First-principles data

## Au3Ca2Ga (space group Pmm2), at the lattice parameters of Ba2Au3Ga
MS0 results
remark: doubtful
density of states within about 0.2 eV of the Fermi level: 0.501 states/eV per atom

## B-tantala, biaxially strained by -1.5% in the (001) plane
r2SCAN results
lowest optical phonon at the zone centre (negative if imaginary): 83.60 cm⁻¹
mean electronic relative permittivity: 5.121
long-wavelength refractive index (mean over directions): 2.263
experimental value: unstrained Ta2O5 (phase not stated): electronic permittivity 4.84 (from refractive index squared), refractive index 2.24 (single crystal, at 514.5 nm)

## Al2CaGe2O8 (space group P-3), at the lattice parameters of SrAl2Ge2O8
WC results
calculated band gap: 3.60 eV

## Be3Cd2STe4 (space group Cm)
SCAN results
remark: doubtful: it includes the strain energy of another functional's geometry
energy of mixing from Be5STe4 and Cd5STe4 in the Imm2 structure: 59.09 meV/atom

## Ag2Ga2La (space group I4/mmm)
LDA results
volume: 19.8 Å³/atom

## F6SnSr (space group Fm-3m)
r2SCAN results
static permittivity: 4.3

## Sn3Pb3Si4Ge2 (space group Cm)
SCAN results
remark: doubtful: it includes the strain energy of another functional's geometry
energy of formation: 0.22 eV/atom

## K3Lu3S5Se (space group P31m)
r2SCAN results
volume: 25.6 Å³/atom

## calcium gallate (space group P2_1/m), at the lattice parameters of CaAl2O4
HSE06+BSE results
refractive index at 589 nm with excitons: 1.927
experimental value: unstrained CaGa2O4 (phase not stated): refractive index 1.778 (at 589 nm, greatest principal value)

## Cs2F5Hg (space group P4/mmm)
PET-MAD-S 1.6 (machine-learned potential) results
volume: 23.3 Å³/atom

## Ga3P2Sb (space group P-4m2), at the lattice parameters of Al3P2Sb
HSE06 results
remark: without LO-TO splitting
top optical phonon: 365 cm-1
experimental value: Ga3P2Sb (alloy, F-43m): highest zone-centre phonon 335 cm⁻¹ (film, Raman scattering)

## Au2VZr5 (space group P-4m2)
PBEsol+DMFT results
remark: not the ground state
calculated band gap: 0.00 eV

## MoS4V (space group Amm2), at the lattice parameters of WMoS4
optB88-vdW results
density of states within about 0.2 eV of the Fermi level: 0.544 states/eV per atom

## GeI4Li2 (space group C2/m), at the lattice parameters of Li2SnI4
PBEsol results
calculated band gap: 1.96 eV

## Cd4MgSe5 (space group I-4m2), on the lattice of Cd4MgS5
PBEsol results
remark: without LO-TO splitting
top optical phonon: 350 cm-1

## Hf2Mo2V (space group R-3m), [11-20] axis strained uniaxially by +2.4%
r²SCAN+rVV10 results
density of states within about 0.2 eV of the Fermi level: 1.017 states/eV per atom

## AgGaTe4Zn2 (space group I-42m)
MACE-MPA-0 (machine-learned potential) results
remark: without LO-TO splitting
top optical phonon: 191 cm-1

## GeSiZr4 (space group I422)
SG4 results
volume: 19.2 Å³/atom

## Ge2LaMnPd (space group I-4m2), ε_biax = +2% in the (110) plane, all other strains zero
LDA results
density of states within about 0.2 eV of the Fermi level: 0.564 states/eV per atom
spin polarisation near the Fermi level: -4.38 %
largest spin moment on one atom: 3.401 μB

## ScHf4 (space group I4/m)
PBEsol results
energy of formation: 0.07 eV/atom

## YNbSi (space group P4/nmm)
HSE06 results
density of states within about 0.2 eV of the Fermi level: 0.889 states/eV per atom

## CGeSi6 (space group R3m), [1-100] axis strained uniaxially by +2.4%
AM05 results
density of states within about 0.2 eV of the Fermi level: 0.048 states/eV per atom

## AlBP2 (space group P3m1), under an applied pressure of 1.5 GPa
HSE12 results
volume: 15.5 Å³/atom

## barium molybdate (space group I4_1/amd)
LDA results
remark: doubtful
hole mass (harmonic mean over directions): 2.510 m_e